Calculated properties

GaSc5Te4 in I4/m, pressurized to 0.5 GPa by DFT-PBEsol => volume 24 Å³/atom
SnC2N2Se2 in P-1 by r²SCAN+rVV10 => volume 21 Å³/atom
GaIn3As4 in I4/mmm, -0.8% (001) biaxial strain by DFT-r2SCAN => volume 22 Å³/atom
Zn2HgMgTe4 in Aem2 by DFT-r2SCAN => volume 31 Å³/atom
Y2Ag2In3 in C2/m by DFT-HSE06 => volume 24 Å³/atom
AuAgK2Rb2Sb2 in Pm by DFT-HSE06 => volume 37 Å³/atom
Cs2RbAsF6 in Fm-3m by DFT-r2SCAN => volume 21 Å³/atom
HfK2ClBr5 in I4mm by DFT-PBEsol => volume 31 Å³/atom
Ag4Pd3Mn in Immm by DFT-r2SCAN => volume 16 Å³/atom
θ-Ni2Si in P63/mmc by PET-OMat-S (machine-learned potential) => volume 11 Å³/atom; vs measured: volume = 10.22 Å³/atom (diffraction)
Pt6ZrY in P4/mmm by DFT-r2SCAN => volume 17 Å³/atom
C16H6S6 in C2/c by r²SCAN+D4 => volume 13 Å³/atom; vs measured: volume = 12.73 Å³/atom (160 K, diffraction)
Sn2Ge5Te7 in R-3m by DFT-PBEsol => volume 27 Å³/atom
tetragonal scheelite VBiO4 by PET-OMAD-S (machine-learned potential) => volume 13 Å³/atom; vs measured: VBiO4 (Pbcn): volume = 13.51 Å³/atom (diffraction)
RhAl2Cu2 in P4/m, -1% biaxial strain in the (001) plane by PET-MAD-S 1.6 (machine-learned potential) (remark: doubtful: it relaxed to a cell whose proportions differ from the given one's by over 8%) => volume 13 Å³/atom
A15 RhV3 by DFT-PBEsol => volume 13 Å³/atom; vs measured: volume = 13.54 Å³/atom (diffraction)
Sn4Ga3AlS4 in Pm by r²SCAN+rVV10 => volume 24 Å³/atom
CSe2 in P4_2/mnm by r²SCAN+D3(BJ) => volume 31 Å³/atom
In2Ba in Imma by DFT-PBEsol => volume 31 Å³/atom
Zn8SSe7 in P3m1 by DFT-PBEsol => volume 22 Å³/atom
TiCaCl6 in R-3 by DFT-r2SCAN => volume 25 Å³/atom
Hg4PbSSe4 in R3m by MACE-MPA-0 (machine-learned potential) => volume 25 Å³/atom
Al3CoTa2 in R-3m by DFT-PBEsol => volume 14 Å³/atom
Mo2NbS4Se2 in P3m1 by rev-vdW-DF2 => volume 20 Å³/atom
Zr4N2SbS in P-6m2 by DFT-r2SCAN => volume 16 Å³/atom
CdRh3La2 in R-3m by DFT-HSE06 => volume 20 Å³/atom
FeSb2O6 in P312 by DFT-r2SCAN => volume 11 Å³/atom
HfZrS3Se in Pm by r²SCAN+D3(BJ) => volume 23 Å³/atom
Al2MgSiO6 in R3 by SevenNet-l3i5 (machine-learned potential) => volume 9 Å³/atom
Pt2NiGe2 in P4/mbm, pressurized to 5 GPa by PET-OMat-S (machine-learned potential) => volume 15 Å³/atom
IrNi3Cu2 in P-3m1 by r²SCAN+rVV10 => volume 11 Å³/atom
BiLa3Se2 in P-3m1, pressurized to 1 GPa by DFT-PBEsol => volume 29 Å³/atom